First-principles data

Compound & Symmetry & System & expt. & Method & Remark & Volume [Å³ per atom] \\
\hline
Ag5Sn & R32, #155 & - & - & AM05 & - & 17.6 \\
Ir5Au & P4/mmm & - & - & SG4 & - & 14.5 \\
ZrCo2P2 & I4/mmm, #139 & - & - & r²SCAN+rVV10 & - & 12.6 \\
NbVC & Cmmm, #65 & - & - & PBEsol & - & 12.4 \\
TaTiSi & I4/mmm, #139 & - & - & r²SCAN & - & 15.5 \\
Cs2PbBr3I & I4mm, #107 & - & - & PBEsol & - & 44.9 \\
SrMn2Sb2 & P-3m1, #164 & - & - & PBEsol & not the ground state & 24.8 \\
TaNbO2I6 & Cm, #8 & - & - & HSE06+D3(BJ) & - & 29.4 \\
CdIn2SiAs4 & I-42m, #121 & - & - & LDA & - & 25.4 \\
KTaO3 (potassium tantalate) & Pm-3m, #221 & - & volume = 12.69 Å³/atom (298 K, diffraction) & BLYP & - & 13.4 \\
Sc2AgSn & Fm-3m & - & - & rev-vdW-DF2 & - & 21.3 \\
AcAlTe2 & P21/m & - & - & r²SCAN & - & 31.8 \\
ordered Ge0.5Si0.5C & P-6m2, #187 & - & - & r²SCAN+rVV10 & - & 15.0 \\
Ca2SeF2 & I4/mmm & - & - & r²SCAN+SOC & - & 17.5 \\
Cs3Au3P2 & R-3m, #166 & +1.5% uniaxial strain along [11-20] & - & SCAN+rVV10 & - & 31.8 \\
CuHg2AlS4 & I-42m, #121 & - & - & HSE06 & - & 22.1 \\
PbCdSSe & R3m, #160 & - & - & OFR2 & - & 24.0 \\
Rb2NaP & P63/mmc & -0.75% biaxial strain in the (0001) plane & - & r²SCAN & - & 33.6 \\
CdCN2 (cadmium cyanamide) & R-3m, #166 & - & volume = 13.10 Å³/atom (diffraction) & PBEsol & doubtful: it relaxed to a cell whose proportions differ from the given one's by over 8% & 13.1 \\
V6B3C & Amm2, #38 & - & - & HSE06 & - & 9.4 \\
CaLaPdAu & F-43m & - & - & r²SCAN & - & 24.2 \\
RbNaAuBi & Ama2, #40 & - & - & HSE06 & - & 34.4 \\
Eu2Co4AsP3 & Amm2 & - & - & HSE06 & - & 15.6 \\
In4Sb3Bi & P-43m, #215 & - & - & r²SCAN & - & 36.1 \\
Sc3CoAl3Ga2 & P-62m, #189 & - & - & LDA & - & 16.1 \\
Pt2PdAl & P4/mbm & - & - & r²SCAN+SOC & - & 14.8 \\
ordered Li3As0.5P0.5 & P-6m2, #187 & 1 + 1 superlattice & - & PET-OMat-S (machine-learned potential) & - & 15.3 \\
rock-salt chromium monocarbide & - & +1.6% biaxial strain in the (110) plane & - & LDA & doubtful & 8.1 \\
AsPO2F6 & P-1, #2 & at 2 GPa & - & rVV10 & - & 12.0 \\
Al8P4As3Sb & P3m1, #156 & -0.75% uniaxial strain along [11-20] & - & PBEsol & - & 22.2 \\
MgZnIn4O8 & F-43m & -1.5% uniaxial strain along [111] & - & r²SCAN+rVV10 & - & 12.6 \\
CaLaAuZn & F-43m & - & - & SCAN & - & 24.8 \\